Simulation summary

Q: What does r²SCAN give for O substituting for C in HfNbCN (space group R3m) (1 in 7)?
A: The cell parameter a is 3.192 Å, the cell length c is 15.68 Å, the average bond length at the dopant site (6 nearest neighbors) is 2.364 Å and the volume change per atom is 0.091 %.

Q: What does GGA-PBEsol give for a Fe-for-Co substitution ($\mathrm{Fe_{Co}}$) in ZrCoBi (space group F$\bar{4}$3m) (with 12.5% iron)?
A: The cell parameter a is 6.147 Å, the average bond length at the dopant site (8 nearest neighbors) is 2.660 Å and the volume change per atom is 0.320 %.

Q: What does GGA-PBE give for the InSbTe$_3$ (010) surface (space group Cc) (thickness t = 16.3 Å)?
A: The surface formation energy is 0.12 J/m2.

Task: estimate the LDA result for the Zn$_2$Ti$_3$O$_8$ (0001) surface (space group R$\bar{3}$m) (thickness t = 9.4 Å).
Answer: VBM depth below vacuum 7.12 eV

Q: What does AM05 give for a neutral Sb vacancy defect ($\mathrm{Vac_{Sb}}$) in NiSb$_2$ (space group Pnnm) (24-atom supercell)?
A: The average DOS within approximately ±0.4 eV of the Fermi level is 0.485 states/eV per atom.

Q: What does GGA-PBEsol give for Na2TaNbO6 (space group R3) (remark: doubtful)?
A: The m$_h$* (harmonic average over directions) is 3.359 m0.

Q: What does LAK give for the Sc$_4$AlN$_5$ (010) surface (space group Immm) (thickness t = 4.4 Å) (remark: doubtful: it includes the strain energy of another functional's geometry)?
A: The surface formation energy is 1.12 J/m2.

Q: What does r2SCAN+D3(BJ) give for neutral antisite Se on the Au sublattice ($\mathrm{Se_{Au}}$) (2-fold site) in β-AuSe (selenium-rich, 36 atoms/cell) (remark: doubtful: it includes the strain energy of another functional's geometry)?
A: The formation enthalpy is 0.65 eV.

Task: estimate the PBE+D3(BJ) result for a B-for-C substitution ($\mathrm{B_{C}}$) in otavite (CdCO$_3$) (with 12.5% boron).
Answer: calculated maximum gap around the Fermi energy 2.702 eV and calculated energy gap between occupied and unoccupied states 0.000 eV

Q: What does GGA-PBEsol give for Ru$_2$Fe$_2$PdNi$_3$ (space group P4mm)?
A: The average DOS within approximately ±0.4 eV of the Fermi level is 1.243 states/eV per atom, the spin polarization P close to the Fermi level is -21.12 % and the maximum spin magnetic moment on a single atom is 2.876 μ_B.

Task: estimate the GGA-PBE result for the (100) surface of beta-Ga2O3 (space group C2/m) (17.9 Å film) (remark: doubtful: it includes the strain energy of another functional's geometry).
Answer: surface formation energy 0.43 J/m2

Task: estimate the r²SCAN result for Hf2ZrSnO8 (space group I-42m).
Answer: effective mass of electrons 0.95 m0

Task: estimate the revPBE result for the NaCl-type InP (110) surface (thickness t = 5.8 Å).
Answer: average DOS within approximately ±0.2 eV of the Fermi level 0.767 states/eV per atom

Task: estimate the WC result for the YScN$_2$ (110) surface (space group P4/mmm) (thickness t = 11.8 Å) (remark: doubtful: it includes the strain energy of another functional's geometry).
Answer: surface formation energy 1.15 J/m2

Q: What does PBE+D3(BJ) give for a 2D form of 1T-VTe$_2$ (space group P$\bar{3}$m1) (1 monolayer)?
A: The average DOS within approximately ±0.2 eV of the Fermi level is 0.629 states/eV per atom, the spin polarization P close to the Fermi level is -20.46 % and the maximum spin magnetic moment on a single atom is 0.686 μ_B.

Task: estimate the GGA-PBEsol result for Ti$_2$NbN$_3$ (space group P$\bar{3}$m1).
Answer: formation enthalpy -1.72 eV atom⁻¹

Q: What does GGA-PBE give for CdHg$_3$Sb$_4$S$_8$Cl$_4$ (space group Pm)?
A: The calculated bandgap energy is 1.15 eV.

Q: What does optB86b-vdW give for a (001) film of Zr2Ag (about 12 Å thick, with Ti for the outermost Zr)?
A: The net spin moment is 0.61 μB/atom.

Q: What does PBE+D3(BJ) give for the SrCuO$_2$ (001) surface (space group Cmcm) (thickness t = 5.9 Å)?
A: The work function φ is 3.39 eV.

Task: estimate the mBJ result for a N-for-O substitution ($\mathrm{N_{O}}$) (next to 3 Mg and 1 Zn) in MgZn$_2$O$_3$ (space group P3m1) (sublattice concentration 1/12).
Answer: net magnetic moment of the simulation cell (spin only) 1 μ_B and maximum spin magnetic moment on a single atom 0.630 μ_B

Q: What does GGA-PBEsol give for a sheet of HfVSe4 (space group C2/m) (2 layers)?
A: The average DOS within approximately ±0.2 eV of the Fermi level is 0.445 states/eV per atom, the spin polarization P close to the Fermi level is 77.86 % and the maximum spin magnetic moment on a single atom is 1.484 μ_B.

Task: estimate the revPBE+D3(BJ) result for SeS$_2$ (space group C2).
Answer: m$_h$* (harmonic average over directions) 0.388 m0 and ΔH$_{mix}$ from the P3221 end members Se and S 25.37 meV/atom

Task: estimate the GGA-PBEsol result for GeSn$_3$PO$_7$ (space group P1) (closely spaced impurity pair) (remark: doubtful: it includes the strain energy of another functional's geometry).
Answer: pairwise interaction energy ΔE$_{int}$ (positive = repulsive) -2.301 eV

Task: estimate the GGA-PBEsol result for a (11$\bar{2}$0)-oriented slab of ZrWC$_2$ (~9 Å thick, indexed on the ordered crystal's axes, outermost W replaced by Nb).
Answer: work function φ 3.55 eV

Q: What does PET-OMAD-S (machine-learned potential) give for B$_{12}$P$_6$As$_3$Bi$_2$Sb (space group Pm)?
A: The V/N is 13.7 Å3/atom.

As measured, Sr2PdO3 (Immm) has a = 3.534, b = 3.982, c = 12.841 Å (single crystal, 296 K, single-crystal X-ray diffraction, on the paper's own axes) and a density of 6.06 g/cm³ (X-ray density, X-ray powder diffraction).
Task: estimate the GGA-PBE result for Sr$_2$PdO$_3$ (space group Immm).
Answer: cell parameter a 3.586 Å, b 4.032 Å, cell length c 12.89 Å, theoretical density 5.876 g/cm^3, mean nearest-neighbor separation 2.189 Å and minimum nearest-neighbour distance 2.016 Å

Q: What does rev-vdW-DF2 give for monoclinic Mo3ReS5Se2Te (space group Pm, no. 6)?
A: The average DOS within approximately ±0.4 eV of the Fermi level is 0.277 states/eV per atom and the enthalpy of mixing ΔH$_{mix}$ from the Pm end members Mo$_3$ReS$_5$Se$_3$ and Mo$_3$ReS$_5$Te$_3$ is 3.157 meV/atom.

Q: What does LDA give for 1T-TiS2 (space group P-3m1) (under +1.5% of biaxial strain in the (0001) plane) (remark: doubtful)?
A: The average DOS within approximately ±0.4 eV of the Fermi level is 0.233 states/eV per atom.

Task: estimate the LDA result for a neutral B vacancy (2-fold site) in GaB2N2As (space group Cm) (36-atom cell).
Answer: calculated energy gap between occupied and unoccupied states 0.000 eV

Q: What does GGA-PBE give for SnSO (space group Pna2$_1$)?
A: The V/N is 18.4 Å3/atom.

Task: estimate the RPBE result for a neutral H interstitial in C15 ZrV2 (space group Fd-3m) (24-atom cell, V-rich) (remark: doubtful: it includes the strain energy of another functional's geometry).
Answer: formation enthalpy -0.65 eV

Q: What does GGA-PBE give for a neutral Ta vacancy (site 1 of 2) in Ta2NbVN4 (space group Cm) (24-atom cell, from the pure elements)?
A: The formation enthalpy is 3.31 eV.